{"formula": "Ba2LuO3F", "sg": "P4/nmm", "xc": "r2SCAN", "remark": "without LO-TO splitting", "highest Γ-point phonon frequency [1/cm]": 572}
{"formula": "YPb2SbO6", "sg": "C2/m", "case": "+3% shear strain between [001] and [010]", "xc": "PBEsol", "remark": "without LO-TO splitting", "highest Γ-point phonon frequency [1/cm]": 721}
{"formula": "Si5Sn", "sg": "P3m1", "xc": "GFN1-xTB (tight binding)", "remark": "without LO-TO splitting", "highest Γ-point phonon frequency [1/cm]": 467}
{"formula": "InAuSTe", "sg": "I2_12_12_1", "xc": "PBEsol", "remark": "without LO-TO splitting", "highest Γ-point phonon frequency [1/cm]": 274}
{"formula": "Tl2H2I3Br", "sg": "Fmm2", "case": "(001) plane strained biaxially by +1%", "xc": "r2SCAN", "remark": "without LO-TO splitting", "highest Γ-point phonon frequency [1/cm]": 1257}
{"formula": "Al2In3PSb4", "sg": "R3m", "case": "(0001) plane strained biaxially by +1%", "xc": "GAM", "remark": "without LO-TO splitting", "highest Γ-point phonon frequency [1/cm]": 402}
{"formula": "Zn2Cd3Se2Te3", "sg": "Imm2", "case": "(010) plane strained biaxially by +1%", "xc": "HSE06", "remark": "without LO-TO splitting", "highest Γ-point phonon frequency [1/cm]": 196}
{"formula": "indium aluminum gallium nitride (In4AlGaN6)", "sg": "Pm", "case": "+1% uniaxial strain parallel to [100]", "xc": "HSE06", "remark": "without LO-TO splitting", "highest Γ-point phonon frequency [1/cm]": 690}
{"formula": "Cu3Au-type Ir3V", "case": "-1.5% uniaxial strain parallel to [001]", "xc": "SevenNet-l3i5 (machine-learned potential)", "remark": "without LO-TO splitting", "highest Γ-point phonon frequency [1/cm]": 174}
{"formula": "Pt3Rh intermetallic", "sg": "Pm-3m", "case": "same cell size and shape as Mn3Rh", "xc": "HSE12", "remark": "without LO-TO splitting", "highest Γ-point phonon frequency [1/cm]": 376}
{"formula": "KLiPdCl6", "sg": "P312", "case": "-0.8% biaxial strain in the (11-20) plane", "xc": "r2SCAN", "remark": "without LO-TO splitting", "highest Γ-point phonon frequency [1/cm]": 347}
{"formula": "C2F6S", "sg": "P21/m", "case": "at 2 GPa", "xc": "PET-MAD-S 1.6+D3(BJ) (machine-learned potential)", "remark": "without LO-TO splitting", "highest Γ-point phonon frequency [1/cm]": 1800}
{"formula": "sodium gallium arsenide (NaGaAs)", "sg": "C2/m", "case": "(001) plane strained biaxially by -2%", "xc": "PET-OMat-S (machine-learned potential)", "remark": "without LO-TO splitting", "highest Γ-point phonon frequency [1/cm]": 249}
{"formula": "AlIn2N2P", "sg": "P3m1", "xc": "r2SCAN", "remark": "without LO-TO splitting", "highest Γ-point phonon frequency [1/cm]": 747}
{"formula": "MgTiTeO6", "sg": "P312", "xc": "r2SCAN", "remark": "without LO-TO splitting", "highest Γ-point phonon frequency [1/cm]": 687}
{"formula": "ordered Ga0.625Al0.375As", "sg": "R3m", "xc": "r2SCAN", "remark": "without LO-TO splitting", "highest Γ-point phonon frequency [1/cm]": 386}
{"formula": "tetrarooseveltite (bismuth(III) arsenate)", "xc": "HSE06", "remark": "without LO-TO splitting", "highest Γ-point phonon frequency [1/cm]": 829}
{"formula": "scandium gold silicide (ScAu2Si2)", "sg": "I4/mmm", "xc": "HISS", "remark": "without LO-TO splitting", "highest Γ-point phonon frequency [1/cm]": 559}
{"formula": "ScTiZr6Cu4 intermetallic", "sg": "I4mm", "case": "(001) plane strained biaxially by +2.4%", "xc": "SevenNet-l3i5 (machine-learned potential)", "remark": "without LO-TO splitting", "highest Γ-point phonon frequency [1/cm]": 205}
{"formula": "calcium disilicide (CaSi2)", "sg": "P4_332", "xc": "PBEsol", "remark": "without LO-TO splitting", "highest Γ-point phonon frequency [1/cm]": 459, "lab value": "CaSi2 (layered Zintl phase, R-3m): highest zone-centre phonon 415 cm⁻¹ (powder, Raman spectroscopy)"}
{"formula": "Ga3InP2As2", "sg": "P-4m2", "xc": "r2SCAN", "remark": "without LO-TO splitting", "highest Γ-point phonon frequency [1/cm]": 356}
{"formula": "B2PSb", "sg": "C2/m", "xc": "HSE12s", "remark": "without LO-TO splitting", "highest Γ-point phonon frequency [1/cm]": 471}
{"formula": "copper silicide (CuSi)", "sg": "Immm", "case": "under an applied pressure of 10 GPa", "xc": "PBEsol", "remark": "without LO-TO splitting", "highest Γ-point phonon frequency [1/cm]": 480}
{"formula": "sodium lead selenide (Na2Pb2Se3)", "sg": "C2/m", "xc": "r2SCAN", "remark": "without LO-TO splitting", "highest Γ-point phonon frequency [1/cm]": 205}
{"formula": "BaB2SnO6", "sg": "R-3", "xc": "PBEsol", "remark": "without LO-TO splitting", "highest Γ-point phonon frequency [1/cm]": 1222}
{"formula": "strontium silver sulfide (SrAg2S2)", "sg": "P-3m1", "xc": "PET-OMAD-S (machine-learned potential)", "remark": "without LO-TO splitting", "highest Γ-point phonon frequency [1/cm]": 261}
{"formula": "barium magnesium oxide (BaMg3O4)", "sg": "Cmmm", "xc": "PBEsol+D3(BJ)", "remark": "without LO-TO splitting", "highest Γ-point phonon frequency [1/cm]": 590}
{"formula": "zinc cyanamide (ZnCN2)", "sg": "I-42d", "case": "-1.5% uniaxial strain parallel to [110]", "xc": "PBEsol", "remark": "without LO-TO splitting", "highest Γ-point phonon frequency [1/cm]": 2093}
{"formula": "tungsten cobalt boride (W2CoB2)", "sg": "Immm", "xc": "PBEsol", "remark": "without LO-TO splitting", "highest Γ-point phonon frequency [1/cm]": 653}
{"formula": "BaMgIn3 intermetallic", "sg": "I-4m2", "xc": "r2SCAN", "remark": "without LO-TO splitting", "highest Γ-point phonon frequency [1/cm]": 192}
{"formula": "RhPtIrAl3 intermetallic", "sg": "P4mm", "xc": "PET-OMAD-S (machine-learned potential)", "remark": "without LO-TO splitting", "highest Γ-point phonon frequency [1/cm]": 377}
{"formula": "K2PBr5", "sg": "C2", "xc": "r2SCAN", "remark": "without LO-TO splitting", "highest Γ-point phonon frequency [1/cm]": 344}